First-principles data

## Zr3CuZn2 (space group P4/mmm)
DFT (r2SCAN) results
theoretical electronic band gap: 0.00 eV

## Ga3Al3Sb4As2 (space group P3m1)
DFT (PBEsol) results
Hill shear modulus: 33.03 GPa
E_VRH: 83.23 GPa
elastic stiffness c11: 107.5 GPa
elastic stiffness c12: 35.93 GPa
elastic stiffness c13: 29.35 GPa

## pyrochlore lutetium stannate
DFT (r2SCAN) results
lattice constant a: 10.30 Å
ρ_calc: 8.502 g/cm3
nearest-neighbor distance averaged over all atoms: 2.095 Å
observed: a = 10.292 Å (experimental value quoted from Denisova et al.)

## Zr3N2 (space group R-3m), +1.2% uniaxial strain along [1-100]
PET-MAD-S 1.6 (machine-learned potential) results
E_strained − E_unstrained: 1.608 meV/atom
uniaxial stress σ (positive in tension): 2.879 GPa

## B8 baria, +2.4% uniaxial strain along [1-100]
PET-OMat-S (machine-learned potential) results
cell volume per atom: 21.6 Å3/atom

## TaVSn (space group Imma)
N12 results
formation enthalpy: 0.03 eV per atom

## Ba4O3 (space group P-43m), +2.4% biaxial strain in the (111) plane
DFT (PBEsol) results
lowest optical-branch frequency at the BZ center (negative for an imaginary mode): 76.41 cm^-1

## MgHgSe2 (space group Pmn21)
PET-OMAD-S (machine-learned potential) results
remark: without LO-TO splitting
ω_max(Γ): 252 cm^-1